Simulation summary

| Formula | Symmetry | Case | Theory | Remark | Result | lab value |
|---|---|---|---|---|---|---|
| rhombohedral antimony | #166 | +4.5% shear deformation between [0001] and [1-100] | DFT (LDA) | without LO-TO splitting | highest phonon wavenumber at q = 0 (without LO–TO splitting) 140 cm-1 | unstrained Sb (A7 (Sb-I), R-3m): highest zone-centre phonon = 149.8 cm⁻¹ (300 K, Raman spectroscopy) |
| lithium tantalum niobium oxide Li2TaNbO6 | #148 | uniaxially strained by +2.4% along [0001], zero transverse strain | DFT (LDA) | - | calculated energy gap 2.81 eV | - |
| ordered Sn0.5Ge0.25Si0.25 | #115 | ε_biax = -0.5% in the (001) plane | PET-OMat-S (machine-learned potential) | - | average volume per atom 28.8 Å³/atom | - |
| Se (selenium) | #152 | +2.4% shear deformation between [0001] and [11-20] | PBE+D3(BJ) | without LO-TO splitting | highest phonon wavenumber at q = 0 (without LO–TO splitting) 204 cm-1 | unstrained Se (chain-structured selenium, P3121): highest zone-centre phonon = 236 cm⁻¹ (powder, Raman spectroscopy) |
| TaIr3O8 | Cmmm | - | PET-OMat-S (machine-learned potential) | - | softest optical mode frequency at q = 0 (negative if unstable) 118.7 cm-1 | - |
| ruthenium manganese oxide RuMnO4 | #47 | ε_biax = -3% in the (001) plane | DFT (PBEsol) | - | average volume per atom 9.3 Å³/atom | - |
| CaF2-type PtGa2 | - | (001) in-plane biaxial strain of +1.6%, no out-of-plane cell relaxation | SevenNet-0 (machine-learned potential) | without LO-TO splitting | highest phonon wavenumber at q = 0 (without LO–TO splitting) 128 cm-1 | - |
| NbSSe | #187 | uniaxial [0001] strain of -3% | GFN1-xTB (tight binding) | - | density of states within about 0.4 eV of the Fermi energy 1.032 states/eV per atom; strain energy 8.271 meV per atom; axial stress under uniaxial loading (tensile positive) -5.201 GPa | - |
| Cu2SiO4 | #141 | - | DFT (PBEsol) | - | formation energy per atom -1.45 eV atom⁻¹ | - |
| Be4TeO7 | F-43m | - | DFT (PBEsol) | - | softest optical mode frequency at q = 0 (negative if unstable) 161.7 cm-1; orientationally averaged electronic relative permittivity ε_r,∞ 3.389; long-wavelength index of refraction (isotropic average) 1.841; Δn (n_e − n_o) 0.000 | - |
| ordered InSe0.5S0.5 | #31 | - | PBE+D3 | - | hole effective mass m_h* harmonically averaged over directions 0.550 mₑ | - |
| InGa3P2As2 | Pmm2 | +1% biaxial strain in the (001) plane | BLYP | - | conduction-band effective mass 0.05 mₑ | - |